When PNSe in P32 is calculated with DFT-LDA, the enthalpy of formation is -0.11 eV per atom. When hexagonal Ac2O3 (under 8 GPa pressure) is calculated with r²SCAN, the cell volume per atom is 17.1 A^3/atom. In experiments on Ac2O3 (P-3m1) at ambient pressure, the volume is 18.16 Å³/atom (diffraction). We ran r²SCAN+D3(BJ) on Pt4S3Se5 in P3m1 ((0001) plane strained biaxially by +2%) and found that its cell parameter a is 3.734 Å, its lattice constant c is 19.82 Å, its mass per unit volume is 8.819 g/cm3, its average distance from each atom to its closest neighbor is 2.476 Å, its d_min(S–first shell) is 2.445 Å and its longest S bond length in the first coordination shell is 2.446 Å. We ran r²SCAN on LiAg2NbS4 in P-42m and found that its hole conductivity effective mass (directional harmonic mean) is 0.830 m0 and its highest Γ-point phonon frequency of the simulation cell is 443.4 1/cm. We ran r²SCAN50 on In2GaAl2Sb5 in Imm2 and found that its computed electronic band gap is 2.85 eV. When Mn5Os in Cmmm is calculated with GGA-PBEsol (remark: doubtful; without LO-TO splitting), the ω_max(Γ) is 268 1/cm. When Ba2OsBiO6 in R-3 (-1.5% [1-100] uniaxial strain) is calculated with HSE (remark: not the ground state; doubtful: the cells may differ in a second way, such as a distortion that only some of them made, so their differences needn't come from the stated change), the lowest Γ-point phonon frequency excluding acoustic modes (imaginary reported as negative) is 35.64 1/cm. When BaGaAlSe4 in P4/nbm is calculated with PET-MAD-S 1.6 (machine-learned potential), the shear modulus (VRH average) is 17.34 GPa, the VRH Young's modulus is 43.48 GPa, the C11 is 48.16 GPa, the C12 is 17.60 GPa, the C13 is 15.11 GPa and the C33 is 77.73 GPa.